Computed values

AlCu (space group R-3m), (11-20) surface, 5.5 Å film | DFT (PBEsol) | work function: 4.1 eV
rocksalt zirconium nitride, (0 0 1) surface plane, 13.7 Å film | DFT (PBE) | work function: 2.3 eV; vs measured: ZrN (Fm-3m): work function 3.9 eV
fluorite-type nickel disilicide, (1 1 1) surface plane, 9.3 Å film | DFT (PBEsol) | work function: 4.5 eV; vs measured: NiSi2 (Fm-3m): work function 5.03 eV
Mg3Cu5 (space group Amm2), (010) surface, 17.9 Å film | DFT-LDA | work function: 4.4 eV
Ti2NBr (space group P-6m2), (11-20) surface, 9.3 Å film | DFT (PBE) | work function: 3.8 eV
HfSnS2Se2 (space group Pm), sheet, 1 layer | hybrid DFT (HSE06) (remark: doubtful) | work function: 6.2 eV
HfZr2Se6, substitutional phosphorus impurity at the selenium site in a sheet, 1 in 24 | DFT (PBEsol) | work function: 5.8 eV
Ta2NbGe6 (space group C222, No. 21), (0 0 1) surface plane, 6.8 Å film | vdW-DF-cx | work function: 4.3 eV
PtNiGe2 (space group P21/c, No. 14), (0 1 0) surface plane, 8.9 Å film | DFT (PBE) | work function: 4.7 eV
FeNiB, (010) film, about 8 Å thick ({100} on the underlying tetragonal axes), with Co for the outermost Fe | DFT (r2SCAN) | work function: 4.1 eV
RhCo (space group R-3m, No. 166), (10-10) surface plane, 3.8 Å film | DFT (PBE) | work function: 4.7 eV
SrCaPBr, (110) film, about 9 Å thick (on the ordered crystal's own axes), with Zn for the outermost Ca | DFT (PBEsol) | work function: 4.1 eV
AuCu3-type ScIn3 (space group Pm-3m, No. 221), (1 1 1) surface plane, 12.9 Å film | DFT (PBEsol) | work function: 4.1 eV
B27 titanium monosilicide, (0 0 1) surface plane, 9.9 Å film | DFT (PBE) | work function: 4.1 eV
Hf3CN2 (space group P-3m1, No. 164), (10-10) surface plane, 5.5 Å film | DFT-LDA | work function: 4.0 eV
AuCuSn2 (space group P-6m2), (11-20) surface, 6.3 Å film | DFT (PBEsol) | work function: 4.3 eV
rock-salt TaC (space group Fm-3m), (001) surface, 13.3 Å film | DFT (PBE) | work function: 3.6 eV; vs measured: work function 4.3 eV ((001) face, experiment quoted from Aizawa)
TiMoC (space group P3m1, No. 156), (11-20) surface plane, 7.5 Å film | RPBE | work function: 2.9 eV
C49 zirconium disilicide, (0 0 1) surface plane, 7.3 Å film | DFT (PBEsol) | work function: 4.3 eV; vs measured: ZrSi2 (Cmcm): work function 3.95 eV
CoTi, (110) film, about 8 Å thick, with Zr for the outermost Ti | PW91 | work function: 3.1 eV
VW2Si6 (space group C2/m, No. 12), (0 1 0) surface plane, 6.7 Å film | DFT (PBEsol) | work function: 4.3 eV
ZrSb (space group P213, No. 198), (0 0 1) surface plane, 11.2 Å film | DFT (PBEsol) | work function: 4.0 eV
Nb3S4 (space group P63/m, No. 176), (0001) surface plane, 8.4 Å film | r2SCAN+SOC | work function: 4.4 eV
Fe3Ni2 (space group C2/m, No. 12), (1 0 0) surface plane, 17.0 Å film | DFT (PBEsol) | work function: 4.7 eV